When Pb2 Sn1 Sr1 Te4 (P4/mmm) is calculated with PET-OMat-S (machine-learned potential), the incompressibility is 37 GPa. We ran DFT-r2SCAN on Rb3KBe2Pb2 (Pm) and found that its computed direct band gap is 0.681 eV. When BeMn2Se2Te (P3m1) is calculated with DFT-PBEsol (remark: not the ground state), the G_H is 17.07 GPa, the E_Hill is 46.17 GPa, the elastic modulus C11 is 76.24 GPa, the elastic modulus C12 is 35.84 GPa, the elastic modulus C13 is 37.69 GPa and the elastic modulus C33 is 96.99 GPa. When Hf2NbSe3Te3 (P3m1) is calculated with DFT (LDA), the DOS near E_F (about ±0.2 eV) is 0.449 states/eV per atom. We ran DFT-r2SCAN on La3 Mn2 N3 P2 (I4/mmm) and found that its cell volume per atom is 15.7 Å³ per atom. We ran PET-MAD-S 1.6 (machine-learned potential) on Ta2Si2CGe3 (Cmm2) (remark: without LO-TO splitting) and found that its highest Γ-point phonon frequency is 745 cm-1. When B2 Ba1 O6 Sc1 (R-3) is calculated with SevenNet-0 (machine-learned potential), the formation energy from the elements is -2.77 eV per atom. When CsZnAs3O6 (R3) is calculated with MACE-MPA-0 (machine-learned potential) (remark: without LO-TO splitting), the highest Γ-point phonon frequency is 777 cm-1. When Sr3CdO4 (Pm-3m) is calculated with TM, the cell volume per atom is 16.2 Å³ per atom. When Mn1 Si1 Sr1 (P4/nmm) is calculated with SevenNet-0 (machine-learned potential), the lowest optical phonon frequency at Γ (imaginary shown as negative) is 70.05 cm-1. We ran DFT-r2SCAN on N2 Nb1 V1 (Pmm2) ([010] axis strained uniaxially by +1%) and found that its cell volume per atom is 9.8 Å³ per atom. When Cu3Au-type MnPt3 (uudd state) is calculated with DFT-PBEsol, the max. atomic spin moment m_s is 3.640 Bohr magnetons and the DOS near E_F (about ±0.4 eV) is 0.843 states/eV per atom. In the lab, MnPt3 (Cu3Au type, Pm-3m) shows an ordered moment of 3.64 μB (for Mn, ordered state). We ran MACE-MPA-0 (machine-learned potential) on Ta3SiC (Cmcm) and found that its G_H is 112.2 GPa, its E_Hill is 296.6 GPa, its Poisson's ratio (Hill) is 0.322, its longitudinal sound velocity v_l (polycrystalline) is 5.601 km s⁻¹, its v_t (polycrystal) is 2.871 km s⁻¹ and its Debye temperature (elastic) is 395.1 K. We ran DFT-PBEsol on F6 Li8 S1 (R-3) and found that its formation energy from the elements is -2.55 eV per atom. We ran DFT-HSE06 on Li1 O4 Sc1 Zn2 (Aem2) and found that its formation energy from the elements is -2.26 eV per atom. When In1 Y2 Zn1 (Imm2) is calculated with AM05 (remark: doubtful: it includes the strain energy of another functional's geometry), the relative energy E_rel (reference: P4/mmm structure) is 100.1 meV atom⁻¹. When Cu4 Ir1 Ti1 (F-43m) (biaxial ε_∥ = +1.2%, (001) plane) is calculated with HISS, the computed band gap is 0.00 eV. When Hg3 S4 Se2 Zn3 (P3m1) ([11-20] axis strained uniaxially by +0.75%) is calculated with DFT-HSE06, the a-axis lattice constant is 4.060 Å, the c-axis length is 20.12 Å, the ρ_calc is 6.235 g/cc, the ⟨d_NN⟩ is 2.457 Å, the shortest Zn–neighbor distance in the first coordination shell is 2.337 Å and the longest Zn–neighbour distance in the first coordination sphere is 2.485 Å. We ran DFT-HSE06 on Al3 Ni2 Pt1 (P3m1) and found that its DOS near E_F (about ±0.2 eV) is 0.339 states/eV per atom. When nevskite (BiSe) (P-3m1) (+1.5% uniaxial strain along [1-100]) is calculated with rVV10, the elastic strain energy is 0.876 meV atom⁻¹ and the uniaxial stress σ (positive in tension) is 0.709 GPa. When Bi1 Ca2 Se6 Ti1 (R-3) is calculated with DFT-r2SCAN, the ρ_calc is 4.937 g/cc, the ⟨d_NN⟩ is 2.668 Å, the a-axis lattice constant is 7.279 Å, the c-axis length is 17.83 Å and the mean distance d_avg of the 6 nearest atoms from the Ca site is 2.955 Å. When Nb3In (Pm-3n) (+1.5% uniaxial strain along [110]) is calculated with DFT-HSE06, the computed band gap is 0.00 eV. In the lab, unstrained Nb3In (Pm-3n) shows a band gap of 0 eV (a metal, no gap). We ran DFT-r2SCAN on Mo1 Nb2 Si2 (P4/mbm) and found that its ρ_calc is 7.325 g/cc, its ⟨d_NN⟩ is 2.512 Å, its a-axis lattice constant is 6.587 Å, its c-axis length is 3.531 Å and its mean distance d_avg of the 6 nearest atoms from the Nb site is 2.631 Å. We ran DFT-HSE06 on In2AlBAs4 (Amm2) (on the lattice of In2AlBP4) and found that its computed band gap is 0.56 eV. We ran rVV10 on palladium diselenide (P21/c) (biaxial ε_∥ = -3%, (010) plane) and found that its cell volume per atom is 21.8 Å³ per atom. Experimentally, unstrained PdSe2 (Pbca) has a volume of 21.20 Å³/atom (diffraction). We ran DFT-r2SCAN on Hf1 Li4 S4 (I-42m) and found that its Debye temperature (elastic) is 270.9 K. We ran DFT-PBEsol on Mn3Sn2 (Pnma) (-0.75% biaxial strain in the (001) plane) and found that its cell volume per atom is 15.6 Å³ per atom. When Pd1 Ta4 (I4/m) is calculated with DFT-PBEsol, the cell volume per atom is 17.1 Å³ per atom. We ran DFT-PBEsol on Co2 Cu3 Ni3 (Pm) and found that its DOS near E_F (about ±0.2 eV) is 1.000 states/eV per atom, its spin polarisation in the vicinity of the Fermi level is -66.45 % and its max. atomic spin moment m_s is 1.703 Bohr magnetons. We ran HSE06+D3 on PtSeS (Pm) (Pm order with 46% unlike pairs) and found that its computed band gap is 1.01 eV. When Cd1 P4 Se1 Tl4 (R3m) ([1-100] axis strained uniaxially by +3.6%) is calculated with DFT-r2SCAN, the average lateral strain is -0.981 %. When PtGe2SeTe2 (Imm2) is calculated with DFT-PBEsol, the DOS near E_F (about ±0.2 eV) is 0.372 states/eV per atom.